DFT results

| formula | space group | experimental value | theory | volume [Å³/atom] |
|---|---|---|---|---|
| CaIrO3-type sodium nickel fluoride | - | volume = 11.26 Å³/atom (293 K, diffraction) | r2SCAN | 11.0 |
| Na2GeS3 | No. 36 | - | r²SCAN+rVV10 | 24.5 |